Computed values

According to DFT (PBEsol), CsBiS2 [R3m] has a formation energy of -0.81 eV/atom.

According to DFT (r2SCAN), Al5Cu2Ti [No. 139] has a volume of 14.2 Å³/atom.

At the r2SCAN+rVV10+SOC level, BrITeZr [No. 160] shows a hole mass (harmonic mean over directions) of 0.908 m_e.

At the HSE06@PBE level, Ag3AsSe3 [No. 161] shows a computed band gap of 1.40 eV.

At the CHGNet 0.3.0 (machine-learned potential) level, NaO8P3 [No. 12] (-1% [001] uniaxial strain) shows a volume of 11.3 Å³/atom.

At the HSE06+D3 level, C18H4Cl4N4S4 [No. 2] shows a longest distance from Cl to its first shell of neighbours of 1.706 Å.

According to optB88-vdW, TaNbC2 [P-6m2] (at 20 GPa) has a density of states within about 0.2 eV of the Fermi level of 0.380 states/eV per atom and a mean Fermi velocity of 4.648 10⁵ m/s.

At the rVV10 level, C13H6F3I2N [No. 19] (under 6 GPa pressure) (remark: doubtful: the cell isn't fully relaxed) shows a computed smallest direct gap of 1.458 eV.

According to DFT (r2SCAN), AsHf2KO6 [No. 38] (under 9 GPa pressure) has a hole mass (harmonic mean over directions) of 1.785 m_e.

Experiment gives Pb0.8Sn0.2S (alloy, Pnma) a band gap of 1.22 eV (295 K, diffuse reflectance). At the vdW-DF-C09 level, Pb4S5Sn [No. 166] shows a computed band gap of 0.17 eV.

At the DFT (PBEsol) level, Po2Rb2Sn [No. 72] shows a formation energy of -0.55 eV/atom.

At the r2SCAN+D3(BJ) level, C17H13F3O5S [No. 2] (under 1 GPa pressure) (remark: without LO-TO splitting) shows a highest zone-center phonon of 3255 cm-1.